Computed values

* W2Mo2TeS3Se4 (space group Pm): optB88-vdW (remark: doubtful: it includes the strain energy of another functional's geometry) E_mix (ref. WMoS2Se2 and WMoTe2Se2, both Pm) 11.43 meV/atom
* Zn6TeS2Se3 (space group C2): PBE+D3 conduction-band effective mass 0.11 mₑ
* marcasite chromium diantimonide, (001) slab, 6.3 Å film: MACE-MPA-0 (machine-learned potential) (remark: not the ground state) surface formation energy 0.68 J m⁻²
* trigonal Cs1 F12 K1 Rb2 Zr2 (space group No. 156): vdW-DF conduction-band effective mass 5.96 mₑ
* rhombohedral Bi2 Mn1 Te4 (space group No. 166), 2D form, 1 layer: PBE+D3(BJ) cleavage energy E_cl 0.45 J m⁻²
* zinc-blende carborundum, (110) slab, 7.7 Å film, hydrogen-capped: HSE06@PBE ionisation energy 5.71 eV
* cubic ordered Mg0.25Zn0.75O (space group No. 221): PBE+U theoretical largest energy gap near the Fermi level 1.839 eV, theoretical highest occupied to lowest unoccupied eigenvalue gap 1.839 eV; vs expt.: Mg0.25Zn0.75O (alloy, P63mc): band gap = 3.83 eV (film, optical absorption)
* orthorhombic Ge1 O4 Zr1 (space group No. 65), (100) slab, 6.5 Å film: GGA-PBEsol surface formation energy 0.71 J m⁻²
* MoNiP (space group P-62m), S substituting for P (3-fold site), 1 in 9: r²SCAN (remark: doubtful: it includes the strain energy of another functional's geometry) ΔE_sub 1.47 eV
* cubic ordered Sr0.875Ca0.125 (space group No. 225): BLYP (remark: doubtful: it includes the strain energy of another functional's geometry) formation energy from the elements 0.01 eV/atom
* GaAl2N3 (space group P2): r²SCAN cell parameter a 4.414 angstrom, cell length b 4.409 angstrom, lattice parameter c 6.978 angstrom
* orthorhombic Cu1 Na1 S4 Y2 (space group No. 63): GGA-PBEsol conduction-band effective mass 0.78 mₑ
* Hf1 S4 Sn1, thin (110)-oriented layer, about 8 Å thick ({100} on the underlying cubic axes), with Te for the outermost S: DFT-LDA theoretical direct band gap 0.258 eV
* monoclinic Ag2 Mo3 Pt2 W1 (space group No. 6), magnesium-for-silver substitution (MgAg) (next to 2 Ag, 6 Mo and 4 Pt), 25% Mg: GGA-PBEsol electronic DOS in a window of about ±0.4 eV centered on the Fermi energy 0.796 states/eV per atom
* β-gallium monosulfide (space group No. 194), arsenic-for-sulfur substitution (AsS), 1 in 16: PBE+D3(BJ) (remark: doubtful: the moment doesn't fit the electron count, so bands are partly filled on this k-mesh) net μ_spin per cell 0.562 μ_B, highest spin magnetic moment among all atomic sites 0.095 μ_B
* BaPSe3 (space group P21/c): GGA-PBEsol (remark: doubtful: it includes the strain energy of another functional's geometry) formation energy from the elements -1.01 eV/atom